Computed values

crystal	space group	case	method	remark	result	measured
PtTe	No. 166	-	r2SCAN+D4	-	shear modulus G 28 GPa; Young's modulus 74 GPa	-
cubic antiperovskite La₃AlN (100)	-	-	r2SCAN+rVV10	-	surface energy per unit area 1.02 J m⁻²	-
Sc₄Sb₃Se	No. 166	-	DFT-r2SCAN	-	shear modulus G 45 GPa; Young's modulus 111 GPa	-
Nb6Pd7	R-3m	-	DFT-r2SCAN	-	crystallographic density D_x 10.14 g/cc; ΔE vs. competing phases 199 meV per atom; energy of cohesion 5.34 eV atom⁻¹; density of states at the Fermi energy 0.92 per eV per atom	-
ZnZr₄N₃	No. 194	-	DFT-r2SCAN	with most of the surface rearranged	elongation of the Wulff polyhedron 1.08; flatness of the minimum-surface-energy crystal shape 1; surface area fraction of the dominant form on the equilibrium crystal shape 40 %; area-weighted mean surface energy from the Wulff construction 1.75 J m⁻²; 5 nm particle formation energy -1.305 eV atom⁻¹; sphericity of the Wulff shape 0.94	-
Hf₂V₂C₃	No. 12	Heᵢ defect	DFT-r2SCAN	-	single-atom helium binding energy in the host -2.77 eV; V(host + one He atom) − V(host) 4.8 Å3; total magnetic moment of the cell with one extra He atom relative to the pristine cell 0.00 Bohr magnetons	-
Pb₇In₁₆HfO₄₀ (100)	No. 42	-	DFT-r2SCAN	-	surface energy per unit area 0.84 J m⁻²	-
Ta7Al	Im-3m	(110) surface, slab: large	DFT-r2SCAN	-	energy of oxygen adsorption with the regularized-restored SCAN (r²SCAN) functional -2.998 eV	-
ThPdSi	P63mc	pH: 7	a Pourbaix diagram (r2SCAN, with tabulated energies of ions and oxides)	-	ΔG_pbx (pH 7, 1.23 V) 6.36 eV atom⁻¹; atomic fraction lost to dissolution or gas evolution at pH 7 and 1.23 V (excluding O and H) 33 %; V(O-containing solid products)/V(parent) at pH 7, E = 1.23 V 1.1	-
Nb₂Co₃Ga (112̄0)	No. 194	-	DFT-r2SCAN	-	surface energy per unit area 2.45 J m⁻²	-
Cu6MnWSe8	F-43m	-	r2SCAN+rVV10	-	shear modulus G 23 GPa; Young's modulus 58 GPa	-
elpasolite-type (NH₄)₂NaAlF₆	-	-	DFT-r2SCAN	-	total magnetic moment per atom 0.00 μB/atom	-
ThAlGe	No. 109	-	DFT-r2SCAN	-	theoretical band gap 0.00 eV	-
AgMg₁₅Si₁₆O₄₈	No. 35	-	DFT-r2SCAN	-	mean atomic volume 8.2 Å3/atom	-
AgGaSnSe₄	No. 82	-	r2SCAN+rVV10	-	bulk modulus 35 GPa	-
SrGeO3	Pm-3m	-	DFT-HSE06	-	theoretical smallest valence-to-conduction band separation at the same k-point 2.80 eV; crystallographic density D_x 6.32 g/cc; ΔE vs. competing phases 123 meV per atom	smallest direct gap 3.5 eV (cubic perovskite); SrGeO3 (triclinic, P-1): density 4.47 g/cm³ (direct density measurement)